Calculated properties

hexagonal LaCu2 in No. 191
functional: DFT (LDA)
volume per atom: 19.2 Å3/atom
expt.: volume = 20.76 Å³/atom (diffraction)

δ-AuSn in P63/mmc
functional: PET-MAD-S 1.6 (machine-learned potential)
volume per atom: 23.0 Å3/atom
expt.: volume = 22.35 Å³/atom (diffraction)

hexagonal MoP in No. 187
functional: DFT (LDA)
volume per atom: 13.9 Å3/atom
expt.: volume = 14.35 Å³/atom (diffraction)

Cu2PdH2 in I4/mmm
functional: DFT-PBEsol
volume per atom: 8.6 Å3/atom

rock-salt ZrC in No. 225, at 12 GPa
functional: SCAN
volume per atom: 12.4 Å3/atom
expt.: ZrC (Fm-3m) at ambient pressure: volume = 12.98 Å³/atom (298 K, diffraction)

D022 TaAl3, at 3 GPa
functional: DFT-PBE
volume per atom: 15.6 Å3/atom
expt.: TaAl3 (I4/mmm) at ambient pressure: volume = 15.75 Å³/atom (293 K, diffraction)

La3YAs4 in Pm-3m
functional: DFT-PBEsol
volume per atom: 27.4 Å3/atom

B1 ZrN
functional: DFT-PBE
volume per atom: 12.1 Å3/atom
expt.: volume = 11.99 Å³/atom (diffraction)

trigonal ordered In0.5Ga0.5P in No. 156
functional: GFN1-xTB (tight binding)
volume per atom: 24.1 Å3/atom

tetragonal ordered Ga0.25Al0.75N in No. 121
functional: DFT-PBEsol
volume per atom: 10.7 Å3/atom

cubic RuOs3Si4 in No. 229
functional: PET-OMAD-S (machine-learned potential)
volume per atom: 12.6 Å3/atom

zinc-blende InP in F-43m, -1% biaxial strain in the (111) plane
functional: DFT-PBEsol
volume per atom: 25.0 Å3/atom
expt.: unstrained InP (F-43m): volume = 25.03 Å³/atom (diffraction)

hexagonal WNbAlC in No. 187
functional: DFT-PBEsol
volume per atom: 13.7 Å3/atom

hexagonal VSe in No. 194
functional: DFT-r2SCAN
remark: not the ground state; doubtful
volume per atom: 19.3 Å3/atom
expt.: volume = 16.59 Å³/atom (diffraction)

ZB GaAs, uniaxial strain ∥ [110]: -1%
functional: Tersoff (force field)
volume per atom: 22.5 Å3/atom
expt.: unstrained GaAs (F-43m): volume = 22.59 Å³/atom (diffraction)

trigonal YOF
functional: SevenNet-0 (machine-learned potential)
volume per atom: 13.5 Å3/atom
expt.: volume = 13.10 Å³/atom (diffraction)

tetragonal ordered InSb0.5P0.5 in No. 115
functional: DFT (LDA)
volume per atom: 28.9 Å3/atom

L10 NiCu
functional: DFT-PBEsol
volume per atom: 10.8 Å3/atom

wurtzite AlN in No. 186, at 15 GPa
functional: DFT-PBEsol
volume per atom: 9.8 Å3/atom
expt.: AlN (P63mc) at ambient pressure: volume = 10.43 Å³/atom (diffraction)

cubic BAs in F-43m
functional: SCAN
volume per atom: 13.6 Å3/atom
expt.: volume = 13.63 Å³/atom (diffraction)

rock-salt CsF, at 2 GPa
functional: DFT-PBE
volume per atom: 26.3 Å3/atom
expt.: CsF (Fm-3m) at ambient pressure: volume = 27.11 Å³/atom (diffraction)

Pt in Fm-3m
functional: DFT-PBE
volume per atom: 15.7 Å3/atom
expt.: volume = 15.09 Å³/atom (diffraction)

YRh2 in Fd-3m
functional: DFT-PBEsol
volume per atom: 17.2 Å3/atom
expt.: volume = 17.56 Å³/atom (diffraction)

famatinite In0.25Ga0.75As
functional: DFT-r2SCAN
volume per atom: 24.1 Å3/atom